DFT results

According to r²SCAN+D3(BJ), Lu6IrO12 [R-3, #148] has a maximum atom-resolved spin moment of 1.376 μB.
At the HISS level, a germanium substitutional on oxygen (3-fold site) in monoclinic ZrO2 [P2_1/c, #14] (sublattice concentration 1/16) shows a theoretical maximum gap around the Fermi energy of 2.728 eV and a theoretical HOMO-LUMO energy gap ΔEHL of 2.047 eV. Measurements on undoped ZrO2 (monoclinic, P21/c) find a band gap of 5.83 eV (direct).
According to HSE06, a (11-20)-oriented ordered Mg0.4Cd0.6S0.8Se0.2 surface [R3m, #160] (slab thickness = 8.2 Å) has a CBM depth below vacuum of 3.62 eV.
According to r²SCAN, a (101)-oriented EuRu2As2 surface [I4/mmm, #139] (slab thickness = 3.9 Å) has a total magnetic moment per atom of 1.33 μB per atom.
According to r²SCAN, CoRuPt2Ni6Al6 [Imm2] has an average distance from Ru to its 14 nearest neighbors of 2.711 Å.
At the PBEsol level, the (101) surface of Ti2RuNi2Al5 [P4/mmm] (8.6 Å film) shows an E_vac − EF of 3.97 eV.
According to HSE06, Pu2O3 [P-3m1, #164] has a maximum atom-resolved spin moment of 4.241 μB. When it is measured, the ordered moment is 0.6 μB (for Pu, below 19 K, by neutron diffraction, on a polycrystal).
At the r²SCAN+rVV10+SOC level, a 2D slab of Ge2SnF8 [C2/m, #12] (1 layer thick) shows a formation enthalpy of -2.38 eV per atom.
According to PBEsol+DMFT, a (101)-oriented slab of ZrCo2Ni4 (with a thickness of about 11 Å, orientation given in the ordered crystal's own axes) has a maximum dynamically screened moment of a d shell in the paramagnetic state of 1.068 μB, a maximum equal-time d-shell moment of 1.684 μB and a quasiparticle mass enhancement of 2.165.
According to HSEsol+SOC, V substituting for W in TaWGeSi3 [P4mm] (1 in 4) has a D(E) averaged from about 0.4 eV below to about 0.4 eV above EF of 0.213 states/eV per atom.
According to r²SCAN, a hafnium substitutional on scandium (12-fold site) in Sc5Pd2Au [I4/mcm, #140] (sublattice concentration 1/20) has a substitution energy of 0.58 eV.
At the PBEsol level, a (001)-oriented slab of Ni4Au2Si7 (approximately 8 Å thick, with Co on the outermost Ni sites) shows a theoretical band gap Eg of 0.00 eV.
At the HSE06 level, the (11-20) surface of KCuTe [P63/mmc] (8.8 Å film) shows a CBM depth below vacuum of 2.16 eV.
At the PET-MAD-S 1.6 (machine-learned potential) level, HgAl2Se2 [C2/m] shows an atomic volume of 28.0 Å³/atom.
At the MACE-MPA-0 (machine-learned potential) level, Ca2Mn2P2N [C2/m, #12] (remark: without LO-TO splitting) shows a top zone-centre optical mode of 576 1/cm.
At the PBEsol level, a (11-20)-oriented GdCuGe surface [P6_3/mmc, #194] (slab thickness = 4.2 Å) shows a surface energy σ of 1.50 J m⁻².
At the PBEsol level, Ti6Ta2Mo [P-3, #147] shows an atomic volume of 16.6 Å³/atom.
According to r²SCAN, V6Cu3Ag [Amm2] has a D_calc of 7.625 g/cc, an average nearest-neighbor distance of 2.546 Å, an a-axis lattice constant of 4.302 Å, a length of lattice vector b of 4.301 Å, a cell length c of 14.22 Å and an average distance from Cu to its 14 nearest neighbors of 2.756 Å.
According to PBEsol, a neutral Zn vacancy in BaZn2Ga6 [P4/mmm] (36-atom cell) has an average nearest-neighbor outward relaxation at the defect site of -0.114 Å and a max. displacement of host atoms of 0.185 Å.
According to r²SCAN, a (100)-oriented slab of RhPdAs (thickness ≈ 8 Å, indices referred to the ordered cell, Ir substituted for the outermost Rh) has an E_vac − EF of 4.95 eV.
According to PBEsol, a (110)-oriented Fe2Pt5Ni3 surface [P4/mmm, #123] (slab thickness = 7.6 Å) has an E_vac − EF of 5.25 eV.
According to vdW-DF3-opt2, a (11-20)-oriented slab of PtPd2Te6 (thickness ≈ 10 Å, indexed as {10-10} in the underlying hexagonal cell, Se substituted for the outermost Te) has an E_vac − EF of 5.48 eV.
According to r²SCAN+D3(BJ), Pt2BiSe3 [R-3m, #166] has an a-axis lattice constant of 7.454 Å and a cell length c of 17.11 Å.
At the r²SCAN level, a ruthenium substitutional on antimony in Cu3SbS4 [Pmn2_1, #31] (sublattice concentration 1/4) shows an a-axis lattice constant of 7.480 Å, a length of lattice vector b of 6.487 Å, a cell length c of 6.229 Å, an average bond length at the dopant site (4 nearest neighbors) of 2.238 Å and a per-atom volume change ΔV/V0 of -2.363 %.
At the rev-vdW-DF2 level, LaIrGe2Si [I4mm] shows a D(E) averaged from about 0.4 eV below to about 0.4 eV above EF of 0.313 states/eV per atom.
According to r²SCAN, a neutral ruthenium interstitial in SrRuCoO6 [P312, #149] (supercell size: 27 atoms, reference: pure elements) has an E_form of -1.87 eV.
At the PET-OMAD-S (machine-learned potential) level, LiAl2Pt3Pd6 [C2/m, #12] shows a bulk elastic modulus of 179 GPa.
According to HISS, a (100)-oriented Hf2Ti2BiSb surface [I4mm, #107] (slab thickness = 5.9 Å) (remark: doubtful: the cells may differ in a second way, such as a distortion that only some of them made, so their differences needn't come from the stated change) has an E_vac − EF of 3.98 eV.
According to HSE06, a neutral S vacancy (site 1 of 6) in NaYP2S6 [P-1] (40-atom cell) has a theoretical maximum gap around the Fermi energy of 3.162 eV and a theoretical HOMO-LUMO energy gap ΔEHL of 3.162 eV.
At the r²SCAN level, a (100)-oriented Hf4Se surface [I-42d, #122] (slab thickness = 16.5 Å) shows a D(E) averaged from about 0.2 eV below to about 0.2 eV above EF of 0.588 states/eV per atom.
At the MACE-MPA-0 (machine-learned potential) level, Ag4SiSe4 [Cm] shows a bulk elastic modulus of 37 GPa.
At the PBEsol level, In3Al4P2As5 [Cm, #8] shows a formation enthalpy of -0.34 eV per atom.